Computed values

With r2SCAN+U, we obtain for Mn2As2O7 [C2, no. 5] a heat of formation of -1.75 eV atom⁻¹. Calculations on Rb2CuFeF6 [I4/mmm] with r2SCAN+U (remark: the magnetic order is undecided) yield a maximum local magnetic moment of 3.36 μ_B, a saturation magnetization of 0.00 T and an energetic preference for ferromagnetism over the lowest-lying alternative ordering of 0.0 meV per magnetic atom. Calculations on NaPbSbTe3 [Cm, no. 8] with r2SCAN+rVV10 yield a heat of formation of -0.51 eV atom⁻¹. Calculations on RbCo4O8 [I4/m, no. 87] with r²SCAN yield a mass per unit volume of 5.80 g cm⁻³, an E_compound − E_competing phases of -21 meV atom⁻¹, a cohesive energy of the solid of 4.59 eV atom⁻¹ and an electronic density of states at the Fermi level N(EF) of 0.17 per eV per atom. With GGA-PBE, we obtain for CeRhAs [Pnma] a cell volume per atom of 20.3 Å³ per atom. As measured, it has a volume of 19.92 Å³/atom (diffraction). With r2SCAN+U, we obtain for Tl2MnI6 [P4/mnc] a calculated band gap Eg of 0.00 eV. Calculations on BaSrHg [I4mm, no. 107] with r²SCAN yield a calculated band gap Eg of 0.00 eV. Calculations on SrCaZn4N4 [P-3m1, no. 164] with DD-RSH-CAM with spin-orbit coupling yield a calculated band gap Eg of 1.96 eV. With r²SCAN, we obtain for MgTi(BO3)2 [R-3] a mass per unit volume of 3.46 g cm⁻³, an E_compound − E_competing phases of 6 meV atom⁻¹ and a cohesive energy of the solid of 6.50 eV atom⁻¹. Calculations on Cs3AlICl5 [F-43m, no. 216] with GGA-PBE yield a heat of formation of -1.78 eV atom⁻¹. Calculations on SmHgIn6 [P4/mmm, no. 123] with r²SCAN (remark: 4f moments left out) yield a net magnetization of 0.00 μB per atom. Calculations on pyrargyrite (Ag3SbS3) with r²SCAN yield a mass per unit volume of 5.63 g cm⁻³, an E_compound − E_competing phases of 9 meV atom⁻¹ and a cohesive energy of the solid of 3.07 eV atom⁻¹. Measurements on it find a density of 5.85 g/cm³.